First-principles data

Cu2Ni3Pd2 (space group #8); MACE-MPA-0 (machine-learned potential); Voigt–Reuss–Hill shear modulus 62.41 GPa; Hill-averaged Young's modulus 165.8 GPa; max. Γ phonon freq. (computed cell) 221.4 cm⁻¹; energy of mixing ΔE_mix (reference states: Cu2Pd5 and Cu2Ni5, both in space group C2/m) 22.35 meV per atom; Poisson's ratio from the Hill-averaged bulk and shear moduli 0.329; longitudinal wave velocity of the polycrystalline aggregate 5.018 km s⁻¹
PdGaO2 (space group P63/mmc); SevenNet-0 (machine-learned potential); Voigt–Reuss–Hill shear modulus 61.95 GPa; Hill-averaged Young's modulus 165.7 GPa; second-order elastic constant C11 235.5 GPa; second-order elastic constant C12 112.5 GPa; second-order elastic constant C13 106.5 GPa; second-order elastic constant C33 470.2 GPa
Zr6RuPt2Si6 (space group Immm); PET-OMAD-S (machine-learned potential); Voigt–Reuss–Hill shear modulus 90.91 GPa; Hill-averaged Young's modulus 228.6 GPa; max. Γ phonon freq. (computed cell) 456.7 cm⁻¹; energy of mixing ΔE_mix (reference states: Zr2RuSi2 and Zr2PtSi2, both in space group Immm) -2.686 meV per atom; Poisson's ratio from the Hill-averaged bulk and shear moduli 0.257; longitudinal wave velocity of the polycrystalline aggregate 5.871 km s⁻¹
Al2SSe2 (space group #8); DFT (r2SCAN); Voigt–Reuss–Hill shear modulus 22.16 GPa; Hill-averaged Young's modulus 54.20 GPa; Poisson's ratio from the Hill-averaged bulk and shear moduli 0.223; longitudinal wave velocity of the polycrystalline aggregate 4.319 km s⁻¹; transverse wave speed c_T in a polycrystalline solid 2.579 km s⁻¹; elastic Debye temperature θ_D 293.3 K
V4CuAgGa2 (space group Pm); MACE-MPA-0 (machine-learned potential); Voigt–Reuss–Hill shear modulus 38.15 GPa; Hill-averaged Young's modulus 103.6 GPa; max. Γ phonon freq. (computed cell) 216.2 cm⁻¹; energy of mixing ΔE_mix (reference states: V2CuGa and V2AgGa, both in space group P21/m) 11.90 meV per atom; Poisson's ratio from the Hill-averaged bulk and shear moduli 0.358; longitudinal wave velocity of the polycrystalline aggregate 4.769 km s⁻¹
LaCo2Zn5 (space group Immm); SevenNet-l3i5 (machine-learned potential); Voigt–Reuss–Hill shear modulus 25.32 GPa; Hill-averaged Young's modulus 69.21 GPa; Poisson's ratio from the Hill-averaged bulk and shear moduli 0.367; longitudinal wave velocity of the polycrystalline aggregate 4.055 km s⁻¹; transverse wave speed c_T in a polycrystalline solid 1.860 km s⁻¹; elastic Debye temperature θ_D 244.8 K
copper indium diselenide (space group #121); PET-MAD-S 1.6 (machine-learned potential); Voigt–Reuss–Hill shear modulus 9.76 GPa; Hill-averaged Young's modulus 25.69 GPa; second-order elastic constant C11 38.25 GPa; second-order elastic constant C12 27.18 GPa; second-order elastic constant C13 13.67 GPa; second-order elastic constant C33 30.44 GPa [expt.: CuInSe2 (I-42d): shear modulus 21.81 GPa (polycrystal, 295 K, from pulse-echo speeds of sound), Young's modulus 58.94 GPa (polycrystal, 295 K, from pulse-echo speeds of sound)]
GaSSe3Zr2 (space group #12); PET-OMat-S (machine-learned potential); Voigt–Reuss–Hill shear modulus 19.92 GPa; Hill-averaged Young's modulus 49.53 GPa; max. Γ phonon freq. (computed cell) 287.6 cm⁻¹; energy of mixing ΔE_mix (reference states: Zr2GaSe4 and Zr2GaS4, both in space group P2/m) 4.457 meV per atom; Poisson's ratio from the Hill-averaged bulk and shear moduli 0.243; longitudinal wave velocity of the polycrystalline aggregate 3.522 km s⁻¹
LaO2TeY (space group #107); DFT-PBEsol; Voigt–Reuss–Hill shear modulus 36.05 GPa; Hill-averaged Young's modulus 93.94 GPa; second-order elastic constant C11 171.7 GPa; second-order elastic constant C12 43.84 GPa; second-order elastic constant C13 43.79 GPa; second-order elastic constant C33 118.7 GPa
NiSr3 (space group #182); DFT-PBEsol; Voigt–Reuss–Hill shear modulus 12.14 GPa; Hill-averaged Young's modulus 30.13 GPa; second-order elastic constant C11 34.61 GPa; second-order elastic constant C12 11.39 GPa; second-order elastic constant C13 10.84 GPa; second-order elastic constant C33 39.30 GPa
Ba2Pd6AlSb (space group R-3m); SevenNet-0 (machine-learned potential); Voigt–Reuss–Hill shear modulus 20.15 GPa; Hill-averaged Young's modulus 55.63 GPa; second-order elastic constant C11 121.8 GPa; second-order elastic constant C12 63.15 GPa; second-order elastic constant C13 58.68 GPa; second-order elastic constant C33 97.17 GPa
K5LiSb2 (space group R-3m); DFT-PBEsol; Voigt–Reuss–Hill shear modulus 5.44 GPa; Hill-averaged Young's modulus 14.43 GPa; second-order elastic constant C11 28.38 GPa; second-order elastic constant C12 12.20 GPa; second-order elastic constant C13 2.87 GPa
FePt2Ti (space group #139); PET-OMat-S (machine-learned potential); Voigt–Reuss–Hill shear modulus 97.44 GPa; Hill-averaged Young's modulus 243.2 GPa; second-order elastic constant C11 230.5 GPa; second-order elastic constant C12 128.3 GPa; second-order elastic constant C13 107.8 GPa; second-order elastic constant C33 301.9 GPa
WAu4 (space group I4/m); MACE-MPA-0 (machine-learned potential); Voigt–Reuss–Hill shear modulus 42.20 GPa; Hill-averaged Young's modulus 117.2 GPa; second-order elastic constant C11 227.7 GPa; second-order elastic constant C12 140.5 GPa; second-order elastic constant C13 158.7 GPa; second-order elastic constant C33 214.4 GPa
LaSeTeTl (space group #160); PET-MAD-S 1.6 (machine-learned potential); Voigt–Reuss–Hill shear modulus 15.81 GPa; Hill-averaged Young's modulus 39.85 GPa; second-order elastic constant C11 56.93 GPa; second-order elastic constant C12 18.25 GPa; second-order elastic constant C13 17.13 GPa; second-order elastic constant C33 36.13 GPa
Be3Mn4O12SeSi3 (space group #218); DFT-PBEsol (remark: not the ground state); Voigt–Reuss–Hill shear modulus 42.60 GPa; Hill-averaged Young's modulus 114.5 GPa; second-order elastic constant C11 166.9 GPa; second-order elastic constant C12 99.44 GPa; second-order elastic constant C44 49.79 GPa; largest local magnetic moment (spin contribution) 4.139 μ_B